Computed values

When Al3 Cu1 Ni1 Pt1 (space group Amm2) is calculated with r2SCAN, the heat of formation is -0.66 eV atom⁻¹.
We ran PBEsol on Mo6 Na1 Se8 (space group R3̄) (biaxial ε_∥ = +1%, (101̄0) plane) and found that its DOS within ~0.4 eV of E_F is 0.540 states/eV per atom, its E_strain is 0.679 meV/atom and its direction-averaged in-plane stress σ_ip (positive for tension) is 0.772 GPa.
We ran SevenNet-0 (machine-learned potential) on K3LaCl6 (space group Fm-3m) and found that its volume is 38.0 Å^3/atom.
We ran HSE06@PBE on ordered KTa₀.₅Nb₀.₅O₃ (space group Fm3̄m) and found that its calculated band gap is 3.62 eV. When KTa0.5Nb0.5O3 (alloy) is measured, the band gap is 3.6 eV.
When Al2 Ba1 Hf1 O6 (space group R32) is calculated with PBEsol, the hole conductivity effective mass (directional harmonic mean) is 1.037 m_0.
We ran PET-OMAD-S (machine-learned potential) on As1 Br1 Na4 (space group I4/mmm) (biaxial ε_∥ = -3%, (001) plane) (remark: without LO-TO splitting) and found that its top zone-centre optical mode is 219 cm⁻¹.
We ran PET-OMat-S (machine-learned potential) on ordered In₀.₅Ga₀.₅N (space group P3m1) (remark: without LO-TO splitting) and found that its top zone-centre optical mode is 622 cm⁻¹.
We ran LDA on 1T-PdTe₂ (at a pressure of 8 GPa) and found that its DOS within ~0.2 eV of E_F is 0.454 states/eV per atom and its mean Fermi velocity ⟨v_F⟩ is 7.180 10⁵ m/s.
When Mn2Ni2N (space group Cmmm) is calculated with PW91, the DOS within ~0.2 eV of E_F is 0.737 states/eV per atom, the spin polarisation in the vicinity of the Fermi level is -26.36 % and the largest on-site spin moment is 2.608 μ_B.
When B2 RhAl (space group Pm-3m) is calculated with LDA, the volume is 12.8 Å^3/atom.
When Pt3 Se4 Te2 (space group P3̄m1) (ordered P3̄m1 structure with 67% unlike-atom pairs) is calculated with PBE (remark: doubtful: it includes the strain energy of another functional's geometry), the heat of formation is -0.35 eV atom⁻¹.
When MnP-type PdSi is calculated with r2SCAN, the DOS within ~0.2 eV of E_F is 0.239 states/eV per atom.
When Mo2 N5 Ti3 (space group R3̄m) is calculated with PET-OMat-S (machine-learned potential) (remark: without LO-TO splitting), the top zone-centre optical mode is 551 cm⁻¹.
We ran r2SCAN on Na3SbO4 (space group P-43n) (+2% biaxial strain in the (111) plane) and found that its hole conductivity effective mass (directional harmonic mean) is 3.213 m_0.
We ran r2SCAN on In2PAs (space group Cm) and found that its heat of formation is -0.38 eV atom⁻¹.
We ran LDA on a 2D slab of S1 Se1 Sn1 Zn1 (remark: doubtful) and found that its EA is 4.93 eV.
When CoCu3 (space group Pmm2) is calculated with WC, the calculated band gap is 0.00 eV.
When As1 Ga1 In2 Sb2 (space group Imm2) is calculated with PET-OMAD-S+D3(BJ) (machine-learned potential), the volume is 29.2 Å^3/atom.
When YSi2TaO8 (space group I-4m2) is calculated with LDA, the Debye temperature derived from elastic moduli is 633.8 K.
We ran GW (G0W0@PBE) on berndtite (SnS₂) (space group P3̄m1) (biaxial ε_∥ = -2.4%, (0001) plane) and found that its calculated minimum vertical band gap is 2.734 eV. When unstrained SnS2 (CdI2 type (C6), P-3m1) is measured, the smallest direct gap is 2.88 eV (direct transition, optical absorption).
When ordered Ga₀.₅Al₀.₅Sb (space group P4̄m2) is calculated with PBE, the volumetric mass density is 4.693 g/cm³, the avg. NN distance r_NN is 2.694 Å, the cell parameter a is 4.401 Å, the c lattice constant is 6.215 Å and the ⟨d_NN⟩ (Sb site, 4-fold coordination) is 2.694 Å.
We ran PBEsol on ordered Ba₀.₅Ca₀.₅MnBi₂ (space group P4mm) (remark: not the ground state) and found that its cell parameter a is 4.546 Å, its c lattice constant is 11.00 Å, its volumetric mass density is 8.206 g/cm³, its avg. NN distance r_NN is 3.051 Å, its minimum first-shell distance around Ca is 3.355 Å and its maximum first-shell bond length around calcium is 3.421 Å.
When α-quartz SiO₂ (space group P3₂21) is calculated with LDA, the calculated band gap is 5.63 eV. Measurements on it find a band gap of 8.9 eV (α-quartz).
We ran vdW-DF2 on a 2D slab of Ga1 Se1 (biaxial strain ε_∥ = +2.25%) and found that its EA is 5.17 eV.
We ran rigid-ion Morse (force field) on Ba1 O2 Zn1 (space group P3₁21) and found that its volume is 17.1 Å^3/atom. Measurements on it find a volume of 17.00 Å³/atom (diffraction).
When Al1 C1 Hf1 Ta1 (space group P3̄m1) (+1.2% strain applied along the [0001] axis) is calculated with PBE, the DOS within ~0.2 eV of E_F is 0.322 states/eV per atom, the E_strain is 1.653 meV/atom and the uniaxial stress σ (positive in tension) is 2.787 GPa.
We ran r2SCAN on Ba1 Si2 (space group R3̄m) and found that its DOS within ~0.2 eV of E_F is 0.294 states/eV per atom.
When Hf2 N5 Nb2 Zr1 (space group R3m) is calculated with PBE, the DOS within ~0.2 eV of E_F is 0.335 states/eV per atom.
When Bi1 Sn1 (space group I4̄m2) is calculated with PET-OMat-S (machine-learned potential) (remark: without LO-TO splitting), the top zone-centre optical mode is 75 cm⁻¹.
When Pd4GeSi3 (space group Pm) is calculated with PBEsol, the volumetric mass density is 8.141 g/cm³, the avg. NN distance r_NN is 2.438 Å, the cell parameter a is 5.589 Å, the b-axis lattice constant is 3.479 Å, the c lattice constant is 6.111 Å and the conventional unit cell angle β is 90.05 degrees.
When C2 Cd1 In1 La6 (space group P4/mmm) is calculated with MACE-MPA-0 (machine-learned potential), the volume is 27.8 Å^3/atom.
When C2 Hf1 Si1 (space group R3m) is calculated with PET-OMAD-S (machine-learned potential), the bulk modulus B is 166 GPa.